Simulation summary

| Compound | Space group | System | expt. | Theory | Volume [Å^3/atom] |
|---|---|---|---|---|---|
| monoclinic Li₂MnSiO₄(O₂) | P2₁/m | - | - | HSE06 | 9.3 |
| monoclinic Sb₂SiS₅ | P2₁/c | - | - | r²SCAN+rVV10 | 25.5 |
| tetragonal MnGe₂ | P4/mmm | without spin polarization | - | r²SCAN | 14.6 |
| monoclinic ZrMo₂O₇ | P2₁/c | - | - | r²SCAN+rVV10 | 11.9 |
| monoclinic TaNb₂Se₅ | P2₁/m | - | - | r²SCAN+rVV10 | 21.2 |
| monoclinic InZr₃N₅ | Cm | - | - | r²SCAN | 14.0 |
| triclinic SrV₃NSe₄ | P-1 | - | - | r²SCAN | 22.2 |
| Ga2ZrO3 | P-3 | - | - | r²SCAN | 16.7 |
| orthorhombic MnMoN₂ | Pbcm | - | - | r²SCAN | 10.0 |
| tetragonal Fe₂Au₅As₃ | I4/mmm | - | - | r²SCAN+rVV10 | 17.3 |
| trigonal CsNi₃Ag₅ | P3 | - | - | r²SCAN | 24.1 |
| AlMo3N5 | P21 | no spin | - | r²SCAN | 10.2 |
| triclinic CaNi₅N₄ | P-1 | - | - | r²SCAN | 12.3 |
| tetragonal Cu₂ZnCr₈TiS₁₆ | P-4m2 | - | - | r²SCAN | 17.7 |
| orthorhombic Ca₃V₂O₇ | Cmc2₁ | - | - | r²SCAN+U | 11.5 |
| trigonal IrCu₂Ag | P-3 | - | - | r²SCAN | 14.2 |
| monoclinic Sc₂Ge₃N₆ | P2₁/m | without spin polarization | - | r²SCAN | 12.2 |
| monoclinic Ti₂CO₂ | P2₁/m | - | - | r²SCAN+rVV10 | 10.5 |
| rhombohedral ScB | R-3m | - | - | r²SCAN | 13.7 |
| tetragonal GaSi₃ | I-42d | - | - | r²SCAN | 21.0 |
| rhombohedral W₂O₃ | R-3c | - | - | r²SCAN | 10.6 |
| orthorhombic MgAl₂O₄ | Pmn2₁ | - | MgAl2O4 (Fd-3m): volume 9.45 Å³/atom (diffraction) | r²SCAN | 12.1 |
| trigonal MgBeSe₂ | P3m1 | - | - | r²SCAN+rVV10 | 18.7 |
| orthorhombic FeOsO₄ | P2₁2₁2 | - | - | r²SCAN | 10.4 |